| Compound | Space group | Case | Functional | Mean atomic volume [Å³/atom] | experiment |
|---|---|---|---|---|---|
| tetragonal MoSe<sub>2</sub> | No. 136 | - | r²SCAN | 21.4 | - |
| tetragonal GaRhIrSc | No. 119 | - | BEEF-vdW | 15.4 | - |
| tetragonal PtCoCa<sub>2</sub>N | No. 123 | - | mBEEF | 17.6 | - |
| wurtzite AlP | P63mc | at 1 GPa | PBEsol+D3(BJ) | 19.8 | - |
| SrMgCu2 | R3m | - | r²SCAN | 23.4 | - |
| LiNbO3-type TiMgO<sub>3</sub> | No. 161 | -1% biaxial strain in the (10-10) plane | PBEsol | 10.0 | unstrained TiMgO3 (R-3): volume 10.26 Å³/atom (diffraction) |
| tetragonal GaAg<sub>2</sub>ScS<sub>4</sub> | No. 82 | - | r2SCAN+D3(BJ)-ATM | 22.6 | - |
| triclinic ordered AgInSe<sub>0.5</sub>S<sub>0.5</sub>Te | No. 1 | - | MACE-MPA-0+D3(BJ) (machine-learned potential) | 29.5 | - |
| rhombohedral Mg<sub>2</sub>GaGe | No. 160 | - | PET-OMat-S (machine-learned potential) | 21.8 | - |
| trigonal K<sub>2</sub>RbI<sub>3</sub> | No. 164 | - | vdW-DF2 | 48.1 | - |
| BiO12Sc6Y | R-3, No. 148 | - | MACE-MPA-0 (machine-learned potential) | 13.3 | - |
| VRu2Zn | P4/mmm | -0.5% uniaxial strain along [110] | vdW-DF-cx | 13.2 | - |